r2SCAN+rVV10 fit to orders predicts that KCoO2 [I-42d] (transition: Néel) has a Weiss temperature θ from a fit to spin-configuration energies of -1375 K, a spin-wave bandwidth (total-energy mapping method) of 240 meV and a magnon speed from a fit to the energies of magnetic configurations of 74.3 km/s.
PBE predicts that tetragonal SmRuSi [P4/nmm] has a compression modulus of 91 GPa.
the learned potential PET-OMat, at its own relaxed structure and not DFT's predicts that trigonal PrMg<sub>3</sub>Bi<sub>4</sub> [P-3m1] has a MLIP-relaxed volume of 31.13 Å^3/atom, a MLIP formation energy (MLIP-relaxed structures) of -0.302 eV/atom and an energy relative to competing phases from a machine-learning potential at its own optimized geometries of 42 meV/atom.
r2SCAN predicts that tetragonal Y<sub>2</sub>Mn<sub>2</sub>GaGe<sub>3</sub> [I-4m2] has a largest atomic magnetic moment of 3.53 μ_B, a magnetization of 0.00 T, a modulus of the electron spin polarization P(E<sub>F</sub>) of 0.0 % and an energy by which FM order is favored over the best competing order of -52 meV per magnetic atom.
PBE predicts that CaYON [P21/c] has a mass density of 4.50 g/cm^3, an energy relative to the most stable decomposition products of 72 meV/atom and a cohesive energy of the solid of 5.88 eV/atom.
HSE06 predicts that tetragonal Cs<sub>2</sub>LiAuCl<sub>6</sub> [I4/mmm] has a calculated electronic band gap of 2.33 eV.
r2SCAN+U predicts that triclinic LiFe<sub>2</sub>F<sub>6</sub> [P1] (remark: the magnetic order is undecided) has a largest atomic magnetic moment of 4.06 μ_B, a magnetization of 0.23 T and an energy by which FM order is favored over the best competing order of -13.5 meV per magnetic atom.
r2SCAN gives orthorhombic Tb<sub>2</sub>Ni<sub>2</sub>Al [Immm] a compression modulus of 97 GPa.
PBEsol+DMFT at 600 K, paramagnetic predicts that inverse spinel NiGa<sub>2</sub>O<sub>4</sub> [Imma] has a largest DMFT instantaneous local moment m<sub>inst</sub> along the spin quantisation axis of 1.91 μ_B, a maximum single-axis long-lived local moment of the paramagnetic phase from DMFT of 1.9 μ_B and an E<sub>g</sub> (DMFT, paramagnetic) of 3.4 eV. When NiGa2O4 (alloy, Fd-3m) is measured, the band gap is 3.8 eV (film, spectroscopic ellipsometry).
r2SCAN linear response, mean field predicts that trigonal Cr<sub>2</sub>CCl<sub>2</sub> [P-3m1] (transition: Néel) has a mean-field Néel temperature T_N from linear-response theory of 2324 K.
r2SCAN predicts that cubic MnCoP [F-43m] has a ΔH<sub>f</sub> of -0.39 eV/atom.
PBE gives cubic NaBaF<sub>3</sub> [Pm-3m] an average volume per atom of 15.6 Å^3/atom.